Simulation summary

According to r²SCAN, YPb (Cmcm, orthorhombic) has a crystal density of 8.468 g/cm³, an average nearest-neighbor distance of 3.136 Å, a unit-cell parameter a of 4.491 Å, a lattice parameter b of 11.68 Å, a lattice parameter c of 4.430 Å and an average distance from the Pb site to its 9 nearest neighbors of 3.258 Å. At the GGA-PBEsol level, SrRu2GeAs (I4mm, tetragonal) shows an electrical resistivity at 300 K of 21.5 μΩ cm. According to LDA, wurtzite MgTe (+1.5% (0001) biaxial strain) has an average volume per atom of 33.4 Å³ per atom. Measurements on unstrained MgTe (P63mc) find a volume of 33.00 Å³/atom (diffraction). At the HSE level, zinc-blende MgSe (F-43m) (at 1 GPa) shows a calculated minimum direct energy gap of 3.746 eV. In experiments on MgSe (zincblende, F-43m) at ambient pressure, the band gap is 4.0 eV.